Simulation summary

At the HSE06 level, Ca<sub>2</sub>ScTaO<sub>6</sub> (Fm-3m) shows an E<sub>f</sub> of -3.23 eV/atom.
According to HSE06+D3, CBrN (Pmmn) (at the lattice parameters of CIN) has an average nearest-neighbour interatomic distance of 1.365 angstrom and a mean first-shell distance at the Br site of 1.780 angstrom.
According to r2SCAN+rVV10, WSn<sub>4</sub>S<sub>8</sub>Se<sub>2</sub> (P3m1) has a D<sub>calc</sub> of 5.252 g/cm^3, an average nearest-neighbour interatomic distance of 2.557 angstrom, a unit-cell parameter a of 3.617 angstrom, a lattice constant c of 29.95 angstrom and a ⟨d⟩ from the W site to its 6 NNs of 2.534 angstrom.
When CoPt (P4/mmm) is measured, the net moment is 1.2 μB/atom. According to HSE06, L10 CoPt (P4/mmm) has a net magnetic moment μ of 1.25 Bohr magnetons per atom.
At the AM05 level, Cu<sub>2</sub>SiSe<sub>3</sub> (Cm) (Cm ordering, 56% unlike pairs) shows a calculated band gap of 0.00 eV.
At the PBEsol level, CuCo<sub>2</sub>Al<sub>3</sub> (I4/mmm) shows a calculated band gap of 0.00 eV.
According to OFR2, Zr<sub>2</sub>Ni<sub>3</sub>Si<sub>4</sub> (P-3m1) has an E<sub>f</sub> of -0.43 eV/atom.
At the HLE17 level, TiVPd4 (C2/m) shows a calculated band gap of 0.00 eV.
According to PET-OMAD-S (machine-learned potential), PtNb<sub>2</sub>S<sub>6</sub> (P-1) (Cm atomic arrangement) (remark: doubtful: it includes the strain energy of another functional's geometry) has an energy difference ΔE with respect to the C2/m ordered configuration of -0.002 meV atom⁻¹.
According to r2SCAN, MnB<sub>2</sub>GeO<sub>6</sub> (R-3) (ferromagnetic (10-10) sheets with alternating magnetization) has a largest on-site spin moment of 4.468 μ_B and an energy referenced to the solution from a ferromagnetic initial guess of -1.93 meV per Mn atom.
At the r2SCAN level, TiNb<sub>2</sub>TaC<sub>4</sub> (P2/m) shows a cell volume per atom of 11.0 Å3/atom.
At the SevenNet-0+D3(BJ) (machine-learned potential) level, C<sub>6</sub>H<sub>6</sub>N<sub>2</sub>OS<sub>2</sub> (P2<sub>1</sub>) (under 0.5 GPa pressure) (remark: doubtful: it relaxed to a cell whose proportions differ from the given one's by over 8%; without LO-TO splitting) shows a maximum zone-center phonon frequency (no LO-TO splitting) of 3336 1/cm.
According to LDA, cubic antiperovskite Ca3GeO (Pm-3m) has a Hill-averaged shear modulus G<sub>H</sub> of 57.74 GPa, a Young's modulus (Voigt–Reuss–Hill average) of 136.3 GPa, an elastic constant C<sub>11</sub> of 152.5 GPa, an elastic constant C<sub>12</sub> of 30.40 GPa, an elastic constant C<sub>44</sub> of 55.63 GPa and a Hill-averaged Poisson ratio of 0.180.
At the SG4 level, C8H20Cl4Se2Sn (P21/c) (at 0.5 GPa) shows a directional harmonic mean hole mass ⟨1/m<sub>h</sub>*⟩⁻¹ of 2.820 mₑ.
According to HSE06+D3, ZrPtSSe3 (Pm) has a cell volume per atom of 22.6 Å3/atom.
According to SCAN, HfPdNiAl (F-43m) has an electronic DOS in a window of about ±0.2 eV centered on the Fermi energy of 0.603 states/eV per atom and an avg. Fermi velocity v<sub>F</sub> of 4.571 10⁵ m/s.